Simulation summary

| compound | space group | expt. | theory | remark | maximum zone-center phonon frequency (no LO-TO splitting) [cm-1] |
|---|---|---|---|---|---|
| NaCl-type ytterbium monosulfide | - | zone-centre TO phonon 195 cm⁻¹ (300 K) | PBE0 | without LO-TO splitting | 185 |
| 2H-tungsten diselenide | P6$_{3}$/mmc, No. 194 | highest zone-centre phonon 310 cm⁻¹ (resonant Raman scattering) | revTPSS | without LO-TO splitting | 309 |
| rock-salt BaSe | Fm-3m | highest zone-centre phonon 100 cm⁻¹ (infrared reflection TO mode) | HSE06+D3 | without LO-TO splitting | 117 |
| sulvanite Cu3VS4 | P-43m | - | r2SCAN+rVV10 | without LO-TO splitting | 451 |
| CdCl2 | R-3m | - | PET-OMAD, harmonic, on a structure that the potential relaxed and DFT didn't | without LO-TO splitting | 215 |
| β-gallium nitride | - | highest zone-centre phonon 552 cm⁻¹ | PET-OMat, harmonic, on a structure that the potential relaxed and DFT didn't | without LO-TO splitting | 513 |
| AgGaTe2 | I-42d | - | RPBE | without LO-TO splitting | 183 |
| indium antimonide | - | highest zone-centre phonon 179.6 cm⁻¹ (zincblende, 300 K, polarized micro-Raman) | revPBE | without LO-TO splitting | 160 |
| delafossite cuprous ferrite | R-3m, No. 166 | highest zone-centre phonon 692 cm⁻¹ (delafossite 3R rhombohedral, single crystal, 300 K, polarized micro-Raman) | rev-vdW-DF2 | without LO-TO splitting | 668 |
| delafossite copper gallium oxide | - | highest zone-centre phonon 729 cm⁻¹ (rhombohedral delafossite, Raman spectroscopy) | PBE0 | without LO-TO splitting | 732 |
| Ruddlesden-Popper strontium orthotitanate | - | highest zone-centre phonon 578 cm⁻¹ (powder, Raman) | DFT (PBE) | without LO-TO splitting | 537 |
| beta-manganese(II) sulfide | - | MnS (rock salt, Fm-3m): highest zone-centre phonon 185 cm⁻¹ (infrared reflectance) | LAK | without LO-TO splitting | 278 |
| rock-salt SrSe | Fm-3m | zone-centre TO phonon 141 cm⁻¹ | rVV10 | without LO-TO splitting | 133 |
| ilmenite cobalt(II) titanate | - | highest zone-centre phonon 693 cm⁻¹ (ilmenite, single crystal, 300 K, polarized Raman scattering) | r2SCAN+rVV10 | without LO-TO splitting | 684 |
| zinc-blende BP | F-43m | highest zone-centre phonon 794 cm⁻¹ (zinc blende, 300 K, Raman scattering) | PET-OMat, harmonic, on a structure that the potential relaxed and DFT didn't | without LO-TO splitting | 799 |
| 1T-zirconium disulfide | P-3m1, No. 164 | highest zone-centre phonon 335 cm⁻¹ (Raman at room temperature) | rev-vdW-DF2 | without LO-TO splitting | 320 |